DFT results

[rSCAN] 3R-WS2 [R3m], sheet, 3 layers (remark: doubtful): conduction band minimum below the vacuum level = 4.01 eV
[PET-OMAD-S (machine-learned potential)] rhombohedral Al4CuPt [R-3m], (11-20) facet, t_film = 4.1 Å: surface formation energy = 1.43 J m-2
[DFT (PBE)] orthorhombic ordered PbZr0.5Ti0.5O3 [Amm2]: Debye temperature derived from elastic moduli = 247.5 K
[DFT (PBE)] K [Im-3m], (111) surface, 7.6 Å film: work function = 2.18 eV; vs experiment: K (Im-3m): work function 2.26 eV
[rev-vdW-DF2] Na2TaNbO6 [C2], Hg substituting for Na (site 2 of 2), 25% Hg: total spin magnetic moment of the cell = 1.002 μB, maximum local spin moment = 0.364 μB
[r2SCAN+SOC] tetragonal C3HfTa2 [I4/mmm]: cell volume per atom = 11.5 Å³/atom
[rev-vdW-DF2] rhombohedral Al7As6P [R3m], neutral point defect Al(As) (site 4 of 6), supercell of 56 atoms (remark: doubtful: the moment doesn't fit the electron count, so bands are partly filled on this k-mesh): total spin magnetic moment of the cell = 0.500 μB, maximum local spin moment = 0.045 μB
[r2SCAN+rVV10] B19 MoPt, (001) facet, t_film = 19.7 Å: DOS within ~0.2 eV of EF = 0.718 states/eV per atom
[PET-OMAD-S (machine-learned potential)] ordered InTe0.5S0.5, two-dimensional crystal: enthalpy of formation = -0.39 eV/atom
[DFT (PBE)] rhombohedral ordered PbS0.5Se0.5 [R-3m], (11-20) facet, t_film = 4.3 Å: calculated direct gap Eg,dir = 1.858 eV; vs experiment: bulk PbS0.5Se0.5 (alloy, Fm-3m): band gap 0.33 eV (300 K)
[PET-OMAD-S (machine-learned potential)] Mo3WSi8 [Immm] (remark: without LO-TO splitting): highest-frequency Γ mode without LO–TO splitting = 417 cm^-1
[EAM (force field)] orthorhombic ordered W0.5Mo0.5 [Pmmm], (001) facet, t_film = 6.7 Å: surface formation energy = 2.41 J m-2
[PW91+U] tetragonal MgO3Zn2 [I-4m2], point defect Fe(Zn), biaxial ε∥ = -2.4% on (001), doping level 1/18: total spin magnetic moment of the cell = 4.062 μB, maximum local spin moment = 3.674 μB
[DFT (PBEsol)] orthorhombic PtSn4 [Ccce], (001) facet, t_film = 6.4 Å: surface formation energy = 0.76 J m-2
[PBE0@PBE] fluorite-type F2Sr, (111) facet, t_film = 10.0 Å: calculated direct gap Eg,dir = 9.234 eV
[DFT (PBEsol)] Ta2WMoN4 [Cm], (010) surface, 6.1 Å film: calculated direct gap Eg,dir = 0.214 eV
[HSE06 hybrid DFT] CdCl2-type Br2Cd [R-3m], neutral point defect O(i), supercell of 36 atoms: calculated largest gap near EF = 3.755 eV, calculated HOMO-LUMO energy gap ΔEHL = 3.755 eV; vs experiment: undoped Br2Cd (R-3m): band gap 4.5 eV
[DFT (PBE)] trigonal Cd3Mg3SeTe5 [P3m1], point defect In(Cd) (site 2 of 3), In doping level: 16.7%: lattice parameter a = 4.603 Å, unit-cell edge length c = 22.65 Å, average distance from the impurity site to the 4 nearest atoms = 2.979 Å, volume change per atom = 1.562 %
[DFT (PBEsol)] hcp Al, (10-10) facet, t_film = 7.4 Å: average nearest-neighbor distance ⟨dNN⟩ = 2.825 Å, film thickness measured between the outermost atomic centers = 5.683 Å, shortest interatomic distance d_min = 2.820 Å
[DFT (PBE)] Ni3Sn-type MoRh3, (0001) facet, t_film = 8.7 Å: surface formation energy = 2.35 J m-2
[DFT (PBEsol)] hexagonal BiIn2 [P63/mmc], neutral point defect V(Bi), 36-atom supercell, In-rich conditions: formation energy E_f = 0.85 eV
[SevenNet-0 (machine-learned potential)] Mg2TiGeO6 [R3]: Hill shear modulus = 75.43 GPa, Hill-averaged Young's modulus = 195.6 GPa, largest normal-mode wavenumber at the simulation cell's Brillouin-zone center = 688.2 cm^-1, mixing enthalpy with respect to R-3 MgTiO3 and R-3 MgGeO3 = 24.27 meV/atom, VRH Poisson's ratio = 0.296, longitudinal wave velocity of the polycrystalline aggregate = 7.822 km s⁻¹
[DFT (PBEsol)] monoclinic As3BiCu4S4 [Pm]: enthalpy of formation = -0.16 eV/atom
[DFT (PBE)] hcp Ti, neutral point defect V(Ti), supercell size: 36 atoms, reference: pure elements: formation energy E_f = 2.10 eV; vs experiment: Ti (P63/mmc): vacancy formation energy 1.27 eV